DFT results

Experiment gives ZnCd2Se3 (alloy, P63mc) a band gap of 1.99 eV (295 K, photoluminescence). According to HSE06, ZnCd2Se3 (Cmc2_1) has a calculated band gap of 1.8 eV.

At the r2SCAN level, a (110)-oriented surface of D03-ordered CoFe3 shows a surface formation energy of 2.6 J m-2.

At the r2SCAN level, Pt2SbTe (Pmmn) shows a mean atomic volume of 22 Å3/atom.

At the r2SCAN level, La3GaHf5Se3S10 (C2/m) shows a shear elastic modulus of 21 GPa and a Young's modulus E of 55 GPa.

According to r2SCAN+rVV10, Mo2Ta7TlN10 (P-6m2) (remark: with most of the surface rearranged) has a surface energy weighted by Wulff facet area fractions of 0.30 J m-2, a proportion of the equilibrium particle surface occupied by the dominant facet type of 93 %, an ECS flatness of 24.73, a particle elongation (Gibbs–Wulff construction) of 1 and a degree of sphericity of the equilibrium crystal habit of 0.26.

According to HSE06, NaSbN2 (Pna2_1) has a calculated smallest direct band-gap energy Eg,dir of 2.73 eV and a calculated energy gap including spin-orbit interaction of 2.73 eV.

According to r2SCAN, Ba2B2O5 (barium pyroborate) (P2_1/c) has a ρ_calc of 4.35 g/cm^3, an energy relative to competing phases of 4 meV atom⁻¹ and a cohesive energy of 6.38 eV per atom.

At the r2SCAN level, Gd4Al2O9 (P21/c) (remark: the magnetic order is undecided) shows a total magnetic moment per atom of 0.0 μ_B/atom.

At the r2SCAN level, Sn2Ta2Ti7C6As2 (P2/m) shows a ρ_calc of 7.53 g/cm^3, an energy relative to competing phases of 7 meV atom⁻¹, a cohesive energy of 6.49 eV per atom and a Fermi-level density of states of 0.27 per eV per atom.

At the r2SCANh level, Ag31SbO16N16S8 (P1) shows a calculated band gap of 1.3 eV.

At the r2SCAN level, Au2Ta5TiHf2 (Pmma) shows a shear elastic modulus of 55 GPa and a Young's modulus E of 148 GPa.

According to r2SCAN, a neutral Ce vacancy in orthorhombic perovskite barium cerate (Pnma) (at the Ce-rich extreme) has a formation enthalpy of 15.1 eV.

According to r2SCAN, Zn4PS2Br (Pc) has a ρ_calc of 4.25 g/cm^3, an energy relative to competing phases of 13 meV atom⁻¹ and a cohesive energy of 2.82 eV per atom.

Experimentally, MnO (Fm-3m) has a band gap of 3.6 eV (manganosite). At the HSE06 level, rock-salt manganese monoxide (Fm-3m) shows a calculated band gap of 2.9 eV.

At the vdW-DF3-opt2 level, Li2(NH3)Te (P3m1) shows a total magnetic moment per atom of 0.0 μ_B/atom.

According to r2SCAN, Sn4Zn3CdN8 (P-4) has a formation energy per atom of 0.0 eV per atom.

According to HSE06, Cu2Pb3Sr4S8 (C2/m) has a calculated smallest direct band-gap energy Eg,dir of 1.85 eV.

At the HSE06 level, Nd2WO6 (neodymium oxytungstate) (I4_1/acd) (remark: 4f levels left out) shows a calculated band gap of 4.4 eV.

At the r2SCAN level, Bi7K3O9Se3 (P6_3) shows a calculated band gap of 2.1 eV.

At the r2SCAN level, Sc8Gd7BaHO15 (Cm) (remark: the magnetic order is undecided) shows a maximum on-site magnetic moment of 6.88 Bohr magnetons and an energy advantage of parallel spin alignment over the best alternative arrangement of -2 meV per magnetic atom.

According to the study of doping limits (r2SCAN, against HSE06's band edges), Sr3BaB8S16 (P222) has a VBM-referenced Fermi energy at the hole-doping limit of 0.25 eV, an n-type doping limit (E_CBM − EF) of 1.08 eV and a max(n-type doping limit below CBM, p-type doping limit above VBM) of 1.08 eV.

According to HSE06, SrCaO4 (P2/c) has a calculated band gap of 5.3 eV.

At the r2SCAN level, CuSrGe (Pnma) shows a total magnetic moment per atom of 0.0 μ_B/atom.

At the r2SCAN level, MgPd3B (Pm-3m) shows a ρ_calc of 8.20 g/cm^3, an energy relative to competing phases of 87 meV atom⁻¹, a cohesive energy of 4.48 eV per atom and a Fermi-level density of states of 0.62 per eV per atom.

At the r2SCAN level, Ti2GeO6 (P-1) shows a calculated band gap of 3.7 eV.

At the HSE06 level, ilmenite-type magnesium metagermanate (R-3) (remark: or more) shows a smallest HSE06 direct gap between the first and second conduction bands near the band edge of 3 eV.

Experiment gives PbTiO3 (P4mm) an ionisation energy of 6.9 eV (valence band maximum relative to vacuum). According to r2SCAN, a (0001)-oriented surface of PbTiO3 (lead titanium oxide) (R-3) has a valence band maximum below the vacuum level of 4.8 eV.

According to r2SCAN+U, Ti4FeGe3O16 (Pmmm) has a mean atomic volume of 10 Å3/atom.

At the r2SCAN level, Sn2Al2GaInZn2N8 (Pc) shows an ε∞ (r2SCAN) of 5.85.

According to r2SCAN, Au20Co18Ge3 (P-3) has a mean atomic volume of 15 Å3/atom.

Experimentally, InPO4 (Cmcm) has a density of 4.9 g/cm³. At the r2SCAN+rVV10 level, InPO4 (indium(III) phosphate) (I4_1/amd) shows a ρ_calc of 5.33 g/cm^3, an energy relative to competing phases of 27 meV atom⁻¹ and a cohesive energy of 5.18 eV per atom.

According to r2SCAN, Cr4ZnTeS7 (R3m) has a K0 of 67 GPa.